TiCo2NiSi5 (P3m1); DFT-HSE06 (remark: doubtful: it includes the strain energy of another functional's geometry); heat of formation -0.4 eV atom⁻¹
WNbRe2Te8 (Imm2); DFT (LDA) (remark: doubtful: it includes the strain energy of another functional's geometry); heat of formation 0.1 eV atom⁻¹
HfCuGeSi (P4/nmm); WC (remark: doubtful: it includes the strain energy of another functional's geometry); heat of formation -0.5 eV atom⁻¹
MgCdTeSe (P4/mmm); DFT-PBEsol; heat of formation -0.6 eV atom⁻¹
BaSrHg2P2 (P-3m1); DFT-HSE06 (remark: doubtful: it includes the strain energy of another functional's geometry); heat of formation -0.6 eV atom⁻¹
LaAu2Cu2 (I4/mmm); DFT-PBEsol; heat of formation -0.3 eV atom⁻¹
ordered Ta0.8Nb0.2Mo (P4/mmm); TPSS (remark: doubtful: it includes the strain energy of another functional's geometry); heat of formation -0.2 eV atom⁻¹
Ag8Ge (I4/mmm); r²SCAN+rVV10+SOC; heat of formation 0.1 eV atom⁻¹
LiMgIr8Zn2Ga4 (I4/mmm); DFT-PBEsol; heat of formation -0.3 eV atom⁻¹
PbSiN2 (I-42d); SCAN+rVV10; heat of formation -0.5 eV atom⁻¹
Ni3In (Pm-3m), spins ferromagnetic; TM (remark: doubtful: it includes the strain energy of another functional's geometry); heat of formation -0.1 eV atom⁻¹; vs experiment: Ni3In (P63/mmc): formation enthalpy -47.1 kJ/mol (at 298 K)
Cd5MnPt6 (Immm); DFT-r2SCAN; heat of formation -0.4 eV atom⁻¹
UPdGa (P-62m); DFT-PBEsol; heat of formation -0.3 eV atom⁻¹
HfZrSiP (P-6m2); PET-MAD-S 1.6 (machine-learned potential); heat of formation -1.1 eV atom⁻¹
Pb2In2S3Po2 (P-3m1); r²SCAN+rVV10; heat of formation -0.5 eV atom⁻¹
Sn2Ge5Se3Te4 (Cm); DFT-PBEsol; heat of formation -0.2 eV atom⁻¹
InGa5B2As8 (R3m); DFT-PBEsol; heat of formation -0.1 eV atom⁻¹
Y2RuCo3 (R-3m); N12; heat of formation -0.2 eV atom⁻¹
PtPd2Te3Se3 (R3); r²SCAN+rVV10; heat of formation -0.4 eV atom⁻¹
Tl2SbBi (P-4m2); DFT (LDA); heat of formation 0.2 eV atom⁻¹
Nb2Sn2S7Se (P3m1); optB86b-vdW (remark: doubtful: it includes the strain energy of another functional's geometry); heat of formation -0.8 eV atom⁻¹
Y3Cu4Ge4 (Immm); DFT-r2SCAN; heat of formation -0.7 eV atom⁻¹
Hg2Be4Se3Te3 (P3m1); DFT-HSE06; heat of formation -0.4 eV atom⁻¹
Ta3Cr7FeAl (P3m1); SOGGA; heat of formation -0.1 eV atom⁻¹
Sc4AuAg2Cd (R-3m); DFT-r2SCAN; heat of formation -0.5 eV atom⁻¹
VO (R-3m), input structure in space group C2/m; DFT (LDA) (remark: doubtful: it includes the strain energy of another functional's geometry); heat of formation -2.0 eV atom⁻¹; vs experiment: VO (face-centred cubic, Fm-3m): formation enthalpy -431.8 kJ/mol (298 K)
BeZn4Se3Te2 (Imm2); SevenNet-l3i5 (machine-learned potential); heat of formation -0.6 eV atom⁻¹
Na2PbSiSe4 (I-42m); DFT-r2SCAN; heat of formation -0.8 eV atom⁻¹
CaBi2S4 (R-3m); MS1 (remark: doubtful: it includes the strain energy of another functional's geometry); heat of formation -0.8 eV atom⁻¹
WPd2NiGe2 (P-4m2); DFT-PBEsol; heat of formation -0.1 eV atom⁻¹
MoRuCo2 (I4/mmm); DFT-PBEsol; heat of formation 0.0 eV atom⁻¹
GaVSe4 (P-1); DFT-PBEsol; heat of formation -0.4 eV atom⁻¹